{"formula": "GeN3O2Y3", "sg": "Fmm2, No. 42", "case": "+0.75% equibiaxial strain in (001)", "xc": "DFT-LDA", "theoretical smallest direct gap [eV]": 2.352}
{"formula": "O2Ti", "sg": "P42/nmc, No. 137", "case": "in the unit cell of HfO2", "xc": "GW (G0W0@PBE)", "theoretical smallest direct gap [eV]": 3.225, "lab value": "unstrained O2Ti (anatase, I41/amd): smallest direct gap = 3.5 eV"}
{"formula": "O3Pb2Zn", "case": "ultrathin sheet, in the unit cell of ZnSn2O3", "xc": "hybrid DFT (HSE06)", "theoretical smallest direct gap [eV]": 3.139}
{"formula": "ordered Sn0.25Si0.75C", "sg": "P-43m, No. 215", "case": "-0.8% [111] uniaxial strain", "xc": "GW (G0W0@PBE)", "theoretical smallest direct gap [eV]": 2.460}
{"formula": "B2N3Sb", "sg": "C2/m, No. 12", "xc": "rev-vdW-DF2", "theoretical smallest direct gap [eV]": 0.661}
{"formula": "Al3As3In2P2", "sg": "R3m, No. 160", "xc": "RPBE", "theoretical smallest direct gap [eV]": 0.740}
{"formula": "WMoO6", "sg": "P21", "xc": "HSE06@PBE", "theoretical smallest direct gap [eV]": 2.849}
{"formula": "Al2GaN3", "sg": "P3m1, No. 156", "xc": "r²SCANh", "theoretical smallest direct gap [eV]": 4.264, "lab value": "Al2GaN3 (alloy, P63mc): band gap = 4.87 eV (film, optical transmittance and reflectance)"}
{"formula": "wurtzite GaN", "sg": "P63mc", "case": "-1.2% uniaxial strain along [1-100]", "xc": "GW (G0W0@PBEsol)", "theoretical smallest direct gap [eV]": 3.135, "lab value": "unstrained GaN (P63mc): band gap = 3.39 eV (bulk)"}
{"formula": "ordered Ge0.25Si0.75O2", "sg": "C2, No. 5", "xc": "DFT (PBEsol)", "theoretical smallest direct gap [eV]": 4.766}
{"formula": "As2CaZn2", "sg": "P-3m1, No. 164", "xc": "HSE06@PBE", "theoretical smallest direct gap [eV]": 1.173}
{"formula": "ordered WS0.5Se1.5", "sg": "C2/m, No. 12", "case": "+1.5% shear deformation between [010] and [100]", "xc": "r²SCAN+D3(BJ)", "theoretical smallest direct gap [eV]": 1.523}
{"formula": "moissanite-6H (CSi)", "case": "+1% equibiaxial strain in (0001)", "xc": "HSE06@PBE", "theoretical smallest direct gap [eV]": 4.159, "lab value": "unstrained CSi (3C, F-43m): smallest direct gap = 6.0 eV (298 K)"}
{"formula": "cristobalite-type GeO2", "sg": "P41212, No. 92", "xc": "PBE0", "theoretical smallest direct gap [eV]": 6.106, "lab value": "GeO2 (rutile, P42/mnm): band gap = 4.68 eV (10 K, optical absorption)"}
{"formula": "MgO", "sg": "Fm-3m", "case": "+0.8% biaxial strain in the (111) plane", "xc": "GW (G0W0@PBE)", "theoretical smallest direct gap [eV]": 6.682, "lab value": "unstrained MgO (rocksalt, Fm-3m): band gap = 7.77 eV (300 K)"}
{"formula": "MgO3Zn2", "sg": "P-3m1, No. 164", "case": "under 12 GPa pressure", "xc": "PBE+D4", "theoretical smallest direct gap [eV]": 2.225, "lab value": "MgO3Zn2 (alloy, P63mc): band gap = 3.99 eV (film, optical transmission)"}